Simulation summary

Task: estimate the HSE06+D3 result for monoclinic P2Se5 [P21/c, monoclinic].
Answer: calculated electronic band gap 1.86 eV

Experiment gives Li2S (Fm-3m) a = 5.71 Å (fluorite, X-ray diffraction).
Q: What does SCAN give for antifluorite Li2S [Fm-3m]?
A: The unit cell dimension a is 5.682 angstrom.

Q: What does HISS give for monoclinic ZnB12O14(OH)10 [P21/c, monoclinic] (on the r2SCAN+rVV10 structure)?
A: The calculated min. direct gap is 8.92 eV.

Measurements on YbB6 (Pm-3m) find a = 4.14 Å (cubic).
Task: estimate the SCAN result for YbB6 [Pm-3m].
Answer: unit cell dimension a 4.097 angstrom

Q: What does LDA give for filled skutterudite CeFe4P12?
A: The isotropic modulus of rigidity is 148 GPa, the Young's modulus of a randomly oriented polycrystal is 352 GPa, the Poisson's ratio of a randomly oriented polycrystal is 0.184, the elastic tensor component C11 is 402 GPa, the elastic tensor component C12 is 77.6 GPa and the elastic tensor component C13 is 77.6 GPa.

In experiments on ZnS (P63mc), the C33 is 140.8 GPa, the C44 is 29 GPa (single crystal, ultrasonic) and the C66 is 32.4 GPa.
Task: estimate the OFR2 result for wurtzite ZnS [P63mc].
Answer: elastic tensor component C33 152 GPa, elastic tensor component C44 28.1 GPa and elastic tensor component C66 32.8 GPa

Task: estimate the B3LYP result for orthorhombic KVO3 [Pbcm, orthorhombic].
Answer: high-frequency dielectric constant ε_∞ 2.88

Q: What does r2SCAN give for rhombohedral LiNO3 [R-3c, rhombohedral]?
A: The volume per atom is 9.4 A^3/atom.

Experiment gives Ti2GeC (P63/mmc) a bulk modulus of 211 GPa (298 K, compression).
Task: estimate the BEEF-vdW result for MAX-phase Ti2GeC.
Answer: compression modulus 154 GPa

Q: What does HSEsol give for Na3Li(SO4)2·6H2O [R3c]?
A: The compression modulus is 33 GPa.

Experiment gives YNi2B2C (I4/mmm) a = 3.533 Å (diffraction).
Q: What does r²SCAN+D4 give for YNi2B2C [I4/mmm]?
A: The unit cell dimension a is 3.508 angstrom and the lattice parameter c is 10.374 angstrom.

Task: estimate the revPBE+D3 result for filled skutterudite CeRu4P12.
Answer: volume per atom 14.8 A^3/atom

Measurements on AlAs (F-43m) find a C44 of 59.5 GPa (zinc blende, 300 K).
Q: What does RPBE give for zincblende AlAs?
A: The elastic tensor component C33 is 100 GPa, the elastic tensor component C44 is 50.4 GPa and the elastic tensor component C66 is 50.4 GPa.

Task: estimate the G0W0@PBE result for monoclinic Zn2MoO4(TeO3) [P21, monoclinic] (on the r2SCAN structure).
Answer: calculated min. direct gap 5.61 eV

Experiment gives BN (F-43m) a volume of 5.91 Å³/atom (diffraction).
Q: What does PBEsol, at 300 K with vibrations, on the crystal relaxed again in that give for cubic BN [F-43m, cubic]?
A: The volume per atom is 5.9 A^3/atom.

Experiment gives SnGeS3 (P21/c) b = 10.22, c = 6.873 Å (on the paper's own axes).
Q: What does rVV10 give for monoclinic SnGeS3 [P21/c, monoclinic]?
A: The unit cell dimension a is 7.294 angstrom, the lattice constant b is 10.244 angstrom, the lattice parameter c is 6.978 angstrom and the lattice angle β is 105.27 deg.